Calculated properties

* SnPt3La4 (space group #25): DFT (r2SCAN) atomic volume 27.0 Å³/atom
* AuYGe (space group #186): DFT (r2SCAN) atomic volume 20.9 Å³/atom [observed: volume = 20.52 Å³/atom (diffraction)]
* Mn6OF11 (space group #38): r²SCAN+U atomic volume 12.8 Å³/atom
* CsRbSiSe3 (space group C2/m): r²SCAN+rVV10 atomic volume 34.5 Å³/atom
* Sn4RhNi3Sr2 (space group #115): DFT (r2SCAN) atomic volume 21.1 Å³/atom
* Al9Fe3La2 (space group #15): DFT (r2SCAN) atomic volume 17.5 Å³/atom
* In7Mg3Ca (space group #63): DFT (r2SCAN) atomic volume 24.9 Å³/atom
* GeP2 (space group Pbam): r²SCAN+rVV10 atomic volume 21.2 Å³/atom
* C15H18N2O5 (space group #2): r²SCAN+rVV10 atomic volume 8.6 Å³/atom
* CrAcGeO6 (space group #163): r²SCAN+U atomic volume 12.8 Å³/atom
* NiNb2Se4 (space group #12): DFT (r2SCAN) atomic volume 19.3 Å³/atom
* P2Se (space group #8): r²SCAN+rVV10 atomic volume 25.0 Å³/atom
* Rb2Li14Pb3O14 (space group Immm): DFT (r2SCAN) atomic volume 11.2 Å³/atom
* C14H12Br2O2 (space group #15): r²SCAN+rVV10 atomic volume 10.8 Å³/atom
* Ga2Zn4Sc (space group #65): DFT (r2SCAN) atomic volume 16.1 Å³/atom
* GaZn2O2N (space group #36): DFT (r2SCAN) atomic volume 11.7 Å³/atom
* beta-Cu2As2O7: r²SCAN+U atomic volume 12.3 Å³/atom [observed: Cu2As2O7 (C2/c): volume = 12.40 Å³/atom (293 K, diffraction)]
* Li4DyTm3S8 (space group R-3m): DFT (r2SCAN) atomic volume 19.9 Å³/atom
* Al2Ga2Ba (space group #139): DFT (r2SCAN) atomic volume 22.4 Å³/atom
* KTmSiS4 (space group P21): DFT (r2SCAN) atomic volume 24.4 Å³/atom
* CeSr2Tl3Se6 (space group #12): r²SCAN+rVV10 atomic volume 30.3 Å³/atom
* NpTmCs2Se4 (space group #10): r²SCAN+rVV10 atomic volume 32.5 Å³/atom
* hcp Zn (space group P63/mmc): DFT (r2SCAN) atomic volume 14.3 Å³/atom [observed: volume = 15.21 Å³/atom (diffraction)]
* Tl5S2I (space group #140): r²SCAN+rVV10 atomic volume 30.5 Å³/atom
* InPdIrY (space group #216): DFT (r2SCAN) atomic volume 18.7 Å³/atom
* AlGaY2C (space group #123): DFT (r2SCAN) atomic volume 19.3 Å³/atom
* UY3Na3S8 (space group #166): DFT (r2SCAN) atomic volume 24.4 Å³/atom
* TiMg (space group #59): DFT (r2SCAN) atomic volume 19.6 Å³/atom
* C13H23ClO (space group #4): r²SCAN+rVV10 atomic volume 7.9 Å³/atom
* CdBiCsTe3 (space group #63): r²SCAN+rVV10 atomic volume 37.6 Å³/atom
* Be3RaO4 (space group #190): DFT (r2SCAN) atomic volume 11.2 Å³/atom
* FeCrB (space group #46): DFT (r2SCAN) atomic volume 9.2 Å³/atom